Q: What does HSEsol give for rock-salt DyAs?
A: The volume per atom is 23.7 Å³/atom.
Measurements on it find a volume of 24.14 Å³/atom (diffraction).

Task: estimate the revPBE result for Ga3 O14 Si2 Sr3 Ta1 in P321.
Answer: volume per atom 14.0 Å³/atom
Measurements on Ga3 O14 Si2 Sr3 Ta1 (P321) find a volume of 13.15 Å³/atom (diffraction).